Calculations on CuMnSbO6 (P42nm) with r2SCAN+U yield a maximum local spin magnetic moment μ_spin within a sphere of 2.59 μB and an energy change from the most favourable altermagnetic order to the most favourable competing order of -19 meV per magnetic atom. Calculations on Na2LiMn(CO3)(PO4) (P21/m) with r2SCAN+U yield a maximum local spin magnetic moment μ_spin within a sphere of 4.19 μB. With DFT (r2SCAN), we obtain for MgMn2Pd5 (I4/mmm) a maximum local spin magnetic moment μ_spin within a sphere of 4.09 μB. With DFT (r2SCAN), we obtain for FeZrHfGe2 (C2/m) a maximum local spin magnetic moment μ_spin within a sphere of 2.10 μB. Calculations on Ga3Cr4Zr2C3 (C2/c) with DFT (r2SCAN) yield a maximum local spin magnetic moment μ_spin within a sphere of 1.50 μB and an energy change from the most favourable altermagnetic order to the most favourable competing order of -66 meV per magnetic atom. With r2SCAN+U, we obtain for nickel(II) pyrovanadate (P21/c) a maximum local spin magnetic moment μ_spin within a sphere of 1.69 μB and an energy change from the most favourable altermagnetic order to the most favourable competing order of -0.8 meV per magnetic atom. With DFT (r2SCAN), we obtain for wurtzite-stannite MnCu2GeSe4 a maximum local spin magnetic moment μ_spin within a sphere of 4.25 μB and an energy change from the most favourable altermagnetic order to the most favourable competing order of -5.5 meV per magnetic atom. Calculations on FeAgF4 (Pmna) with r2SCAN+U yield a maximum local spin magnetic moment μ_spin within a sphere of 4.02 μB, an average spin splitting within 1 eV below the valence band maximum of 0.035 eV, an average spin splitting in the lowest 1 eV of unoccupied states of 0.009 eV and an energy change from the most favourable altermagnetic order to the most favourable competing order of 0.2 meV per magnetic atom. Calculations on UHTeI (R3m) with r2SCAN+rVV10 yield a maximum local spin magnetic moment μ_spin within a sphere of 1.81 μB. Calculations on SrFeBP2O8(OH)2 (C2/c) with r2SCAN+U yield a maximum local spin magnetic moment μ_spin within a sphere of 4.07 μB, an average spin splitting within 1 eV below the valence band maximum of 0.031 eV, an average spin splitting in the lowest 1 eV of unoccupied states of 0.005 eV and an energy change from the most favourable altermagnetic order to the most favourable competing order of 0.2 meV per magnetic atom. Calculations on MnMgS2 (R3m) with DFT (r2SCAN) yield a maximum local spin magnetic moment μ_spin within a sphere of 4.18 μB. Calculations on Cr2MnSi6 (C222) with DFT (r2SCAN) yield a maximum local spin magnetic moment μ_spin within a sphere of 1.29 μB. Calculations on MnCuBi2O6 (C2/m) with r2SCAN+U yield a maximum local spin magnetic moment μ_spin within a sphere of 2.60 μB. With r2SCAN+U+rVV10, we obtain for AuNiCs2O4 (Fdd2) a maximum local spin magnetic moment μ_spin within a sphere of 0.79 μB and an energy change from the most favourable altermagnetic order to the most favourable competing order of -2.6 meV per magnetic atom. Calculations on FeNbTa (Ima2) with DFT (r2SCAN) yield a maximum local spin magnetic moment μ_spin within a sphere of 1.84 μB and an energy change from the most favourable altermagnetic order to the most favourable competing order of -183 meV per magnetic atom. Calculations on Co7P4 (P-6m2) with DFT (r2SCAN) yield a maximum local spin magnetic moment μ_spin within a sphere of 1.82 μB. With DFT (r2SCAN), we obtain for AgYb3O6 (P-1) a maximum local spin magnetic moment μ_spin within a sphere of 0.93 μB. Calculations on Ag2Fr3F6 (I4/mmm) with DFT (r2SCAN) yield a maximum local spin magnetic moment μ_spin within a sphere of 0.14 μB. Calculations on Mn4SrSb12 (Im-3) with DFT (r2SCAN) yield a maximum local spin magnetic moment μ_spin within a sphere of 3.66 μB and an energy change from the most favourable altermagnetic order to the most favourable competing order of -45 meV per magnetic atom. With DFT (r2SCAN), we obtain for Pd4MoV (Pmmm) a maximum local spin magnetic moment μ_spin within a sphere of 1.52 μB. With r2SCAN+U, we obtain for Ni3Na2Cl8 (R-3m) a maximum local spin magnetic moment μ_spin within a sphere of 1.69 μB. With r2SCAN+U+rVV10, we obtain for MoOSeCl7 (P-1) a maximum local spin magnetic moment μ_spin within a sphere of 0.39 μB. With r2SCAN+U+rVV10, we obtain for Fe2(C2O4)(HPO4)2·4H2O (P21/c) a maximum local spin magnetic moment μ_spin within a sphere of 4.01 μB and an energy change from the most favourable altermagnetic order to the most favourable competing order of -11 meV per magnetic atom. With r2SCAN+U+rVV10, we obtain for Mn3Cs4Cl10 (I4/mmm) a maximum local spin magnetic moment μ_spin within a sphere of 4.48 μB. In experiments on Sr2FeO3Cl (P4/nmm), the ordered moment is 3.93 μB (for Fe, at 4 K, by neutron diffraction, on a powder). With r2SCAN+U, we obtain for Sr2FeO3Cl (P4/nmm) a maximum local spin magnetic moment μ_spin within a sphere of 3.77 μB. With r2SCAN+U, we obtain for defect antifluorite CoLi6O4 a maximum local spin magnetic moment μ_spin within a sphere of 2.47 μB. With DFT (r2SCAN), we obtain for Mn4MoW (F-43m) a maximum local spin magnetic moment μ_spin within a sphere of 2.82 μB. Calculations on Np2MgCs2S6 (C2/m) with r2SCAN+rVV10 yield a maximum local spin magnetic moment μ_spin within a sphere of 2.93 μB. Calculations on Ga2Mn6CN (Fm-3m) with DFT (r2SCAN) yield a maximum local spin magnetic moment μ_spin within a sphere of 2.95 μB and an energy change from the most favourable altermagnetic order to the most favourable competing order of -71 meV per magnetic atom. Calculations on LiTcF5 (C2/c) with DFT (r2SCAN) yield a maximum local spin magnetic moment μ_spin within a sphere of 1.67 μB, an average spin splitting within 1 eV below the valence band maximum of 0.024 eV, an average spin splitting in the lowest 1 eV of unoccupied states of 0.012 eV and an energy change from the most favourable altermagnetic order to the most favourable competing order of 0.0 meV per magnetic atom. With DFT (r2SCAN), we obtain for MnZrSe3 (C2/m) a maximum local spin magnetic moment μ_spin within a sphere of 4.37 μB. Calculations on Pt4MnSr2Si3 (P-4m2) with DFT (r2SCAN) yield a maximum local spin magnetic moment μ_spin within a sphere of 3.89 μB.